With HSE06, we obtain for SnIn2ZnO6 (No. 73) a theoretical VBM–CBM gap of 2.65 eV.
With r2SCAN, we obtain for PtAg40Au15 (P1) a crystal density of 12.77 g/cc, a decomposition energy ΔE_d (compound minus competing phases) of 13 meV atom⁻¹, an E_coh of 3.12 eV per atom and a DOS(E_F) of 0.26 per eV per atom.
With r²SCAN+rVV10, we obtain for LiHoS2 (R-3m) a crystal density of 4.95 g/cc and a decomposition energy ΔE_d (compound minus competing phases) of -58 meV atom⁻¹.
Calculations on AgPdHf4 (No. 123) with PBEsol yield a shear modulus μ of 54 GPa and a Young modulus of 143 GPa.
With RPBE, we obtain for the (001) surface of Zr2SiAsPo2 (No. 115) a RPBE adsorption energy of H of 0.702 eV, an energy of adsorption of CO (GGA-RPBE) of -0.01 eV and an E_ads(H) − E_ads(CO) (RPBE) of 0.71 eV.
Calculations on marcasite-type RuP2 (Pnnm) with HSE06 yield a theoretical minimum vertical gap between the valence and conduction bands of 1.78 eV and a theoretical electronic band gap E_g with SOC included of 1.07 eV. When RuP2 (Pnnm) is measured, the optical gap is 0.8 eV (298 K).
Calculations on InRhHf2 (No. 123) with r2SCAN (remark: the magnetic order is undecided) yield a net magnetization of 0.15 μB/atom.
Calculations on In2PbS4 (No. 12) with HSE06 with spin-orbit coupling where it matters, at 300 K yield a HSE06 density-of-states hole mass m_dh of 0.63 m_e.
With r2SCAN, we obtain for 1T-PtS2 (No. 164) a volume of 20.4 Å³/atom. Experiment gives PtS2 (P-3m1) a volume of 18.26 Å³/atom (diffraction).
With r2SCAN, we obtain for brannerite-type Ti2CeO6 a volume of 12.4 Å³/atom. When Ti2CeO6 (C2/c) is measured, the volume is 12.28 Å³/atom (diffraction).
With HSE06, we obtain for LaBiS3 (Pnma) a theoretical VBM–CBM gap of 2.28 eV.
With PBEsol, we obtain for La3TeS2 (No. 164) a B_0 of 78 GPa.
Calculations on Zr5Hf3N2 (No. 72) with r2SCAN yield a volume of 18.8 Å³/atom.
Calculations on CdHg3Te4 (No. 215) with HSE06 yield a theoretical minimum vertical gap between the valence and conduction bands of 0.33 eV and a theoretical electronic band gap E_g with SOC included of 0.00 eV.
With r²SCAN+rVV10, we obtain for 2H-TaSe2 (P63/mmc) a theoretical minimum vertical gap between the valence and conduction bands of 0.27 eV.
Calculations on the (0001) surface of WSc6O12 (No. 148) with r2SCAN yield a depth of the conduction band minimum below the vacuum level in semilocal DFT of 3.33 eV and an ionisation potential from a semi-local functional of 7.06 eV.